crystal  space group  experiment  theory  remark  calculated G0W0 band gap [eV]
C6Te2F12  P21/c, no. 14  -  G₀W₀@r2SCAN  -  4.83
PrTaO4 (praseodymium orthotantalate)  P21/c, no. 14  -  G₀W₀@r2SCAN  4f levels left out  5.59
tetragonal Sr2CaWO6  -  Sr2CaWO6 (double perovskite, P21/c): band gap 3.51 eV (powder, optical gap quoted from earlier work)  G₀W₀@r2SCAN  -  5.10
ErBiO3  R3c  -  G₀W₀@r2SCAN  4f levels left out  4.58